Task: estimate the DFT-r2SCAN result for AgTlSe2 (space group C2/m).
Answer: volume 23 Å³/atom
When AgTlSe2 (P-31m) is measured, the volume is 28.01 Å³/atom (diffraction).

Q: What does PET-MAD-S 1.6+D3(BJ) (machine-learned potential) give for YTeBr (space group Pmmn)?
A: The volume is 35 Å³/atom.

Q: What does DFT-r2SCAN give for chromium diarsenide (space group C2/m)?
A: The volume is 15 Å³/atom.

Q: What does DFT-r2SCAN give for CaSi3Ge (space group Fmm2) (remark: doubtful: it relaxed to a cell whose proportions differ from the given one's by over 8%)?
A: The volume is 19 Å³/atom.

Task: estimate the DFT-PBEsol result for Pt2SSe (space group P-4m2) (-1% uniaxial strain along [110]).
Answer: volume 20 Å³/atom

Q: What does DFT-PBEsol give for Ni3FeAl4 (space group P4/mmm)?
A: The volume is 12 Å³/atom.

Task: estimate the DFT-PBEsol result for titanium monotelluride (space group Pnma).
Answer: volume 21 Å³/atom
In experiments on TiTe (P63/mmc), the volume is 20.34 Å³/atom (diffraction).

Q: What does DFT-PBEsol give for NaMg2AlS4 (space group I-42m) (-1.2% biaxial strain in the (100) plane)?
A: The volume is 22 Å³/atom.